Computed values

Calculations on a sheet of BiSbTe3 (R3m) (2 layers) with PBEsol+D3(BJ) (remark: doubtful) yield an electron affinity χ of 4.5 eV.
Calculations on a (112̄0) slab of AlAsInP (R3m) (thickness t = 12.4 Å) with DFT (r2SCAN) yield an electron affinity χ of 4.0 eV.
With DFT (PBE), we obtain for a (110) slab of CdMg₂O₃ (I4/mmm) (thickness t = 8.9 Å) an electron affinity χ of 3.1 eV.
With PBE+D3(BJ), we obtain for a (112̄0) slab of As₃GaIn₂ (P3m1) (thickness t = 4.2 Å) an electron affinity χ of 3.4 eV.
Calculations on an atomically thin sheet of Ga₂SSe (P6₃mc) (4-layer-thick film) with r2SCAN+D3(BJ) (remark: doubtful) yield an electron affinity χ of 4.6 eV.
With revPBE+D3, we obtain for a (112̄0) slab of Cd₃SeTe₂ (P3m1) (thickness t = 6.9 Å) an electron affinity χ of 3.7 eV.
With DFT-LDA, we obtain for a (112̄0) slab of As₂BeSn (R3m) (thickness t = 3.9 Å) an electron affinity χ of 4.7 eV.
Calculations on a (100) slab of O₂Zr (P4₂/nmc) (thickness t = 9.1 Å) with WC yield an electron affinity χ of 2.2 eV. In experiments on O2Zr (phase not stated), the electron affinity is 2.07 eV.
With HSE06@PBE, we obtain for a (112̄0) slab of B4 MgSe (thickness t = 6.3 Å) an electron affinity χ of 3.0 eV.
Calculations on an atomically thin sheet of alpha-GeSe (2-layer-thick film) with HSE06@PBE yield an electron affinity χ of 3.3 eV. As measured, GeSe (Pnma) has an electron affinity of 4.27 eV (ionisation energy less the band gap).
Calculations on the neutral point defect Se_Ge in a sheet of GeSe₂ (calculated in a cell of 36 atoms) with DFT (PBE) yield an electron affinity χ of 5.6 eV.
Calculations on a (110) slab of α-CuInSe₂ (thickness t = 6.1 Å) with DFT-LDA yield an electron affinity χ of 4.7 eV. Experiment gives CuInSe2 (I-42d) an electron affinity of 4.58 eV.
Calculations on the (10-10) surface of SnGe (P63mc) (7.4 Å film, hydrogen-capped) with DFT-LDA yield an electron affinity χ of 3.9 eV.
Calculations on a (010) slab of HfO₈TiZr₂ (Cmmm) (thickness t = 6.8 Å) with DFT (PBE) yield an electron affinity χ of 3.9 eV.
Calculations on a (010) slab of O₅Ta₂ (Cmmm) (thickness t = 19.5 Å) with RPBE yield an electron affinity χ of 4.4 eV. Experiment gives O5Ta2 (phase not stated) an electron affinity of 3.3 eV.
With PBE+D3(BJ), we obtain for a (100) slab of AgLiS (Cmcm) (thickness t = 4.5 Å) an electron affinity χ of 3.1 eV.
Calculations on a sheet of CoC2N2S2 (C2/m) (1 layer) with HSEsol yield an electron affinity χ of 4.0 eV.
With HSE06+D3(BJ), we obtain for a sheet of InS (P-6m2) (4 layers) an electron affinity χ of 4.4 eV.
With DFT (PBEsol), we obtain for the (101) surface of defect stannite ZnIn2Se4 (I-42m) (15.3 Å film) an electron affinity χ of 4.8 eV.
With PBE+D3(BJ), we obtain for an atomically thin sheet of 3R-S₂W (3-layer-thick film) (remark: doubtful) an electron affinity χ of 3.9 eV.
Calculations on an atomically thin sheet of HSi₄ with SCAN yield an electron affinity χ of 3.7 eV.
Calculations on an atomically thin sheet of S₅Se₃W₄ (Cm) (number of layers: 1) with HSE06@PBE (remark: doubtful) yield an electron affinity χ of 3.0 eV.
Calculations on a sheet of GaS with r2SCAN+rVV10 yield an electron affinity χ of 3.8 eV.
With PBE+D3, we obtain for a (112̄0) slab of BiIn₅Sb₄ (R3m) (thickness t = 7.0 Å) an electron affinity χ of 4.2 eV.
With DFT-LDA, we obtain for an atomically thin sheet of Ga₅InTe₆ (Cm) (number of layers: 1) an electron affinity χ of 3.6 eV.
With DFT (PBEsol), we obtain for a (112̄0) slab of Al₂CS (R3m) (thickness t = 3.4 Å) an electron affinity χ of 3.1 eV.
With HSE06+D3(BJ), we obtain for an atomically thin sheet of Bi₂Sb₂Se₃Te₃ (Pm) (2-layer-thick film) (remark: doubtful) an electron affinity χ of 4.7 eV.
With DFT (r2SCAN), we obtain for a (112̄0) slab of wurtzite CSi (H-terminated 4.6 Å slab) an electron affinity χ of 1.6 eV.
With vdW-DF-cx, we obtain for an atomically thin sheet of Bi₂Te₃ (R3̄m) (2-layer-thick film) an electron affinity χ of 4.5 eV. As measured, Bi2Te3 (R-3m) has an electron affinity of 5.2 eV.
With DFT (PBE), we obtain for the (11-20) surface of Sc2O3 (R-3) (10.7 Å film) an electron affinity χ of 2.5 eV.
Calculations on an atomically thin sheet of HfPt₃S₃Se₅ with DFT (PBEsol) (remark: doubtful) yield an electron affinity χ of 4.8 eV.
Calculations on the (10-10) surface of Li3N (P6/mmm) (12.5 Å film) with PBE+D3 yield an electron affinity χ of 1.9 eV.